La5Sn4 (Pnma): theory against experiment

Volume: calculated: DFT (r2SCAN) 33.72 Å³/atom | experiment: 32.83 Å³/atom (diffraction)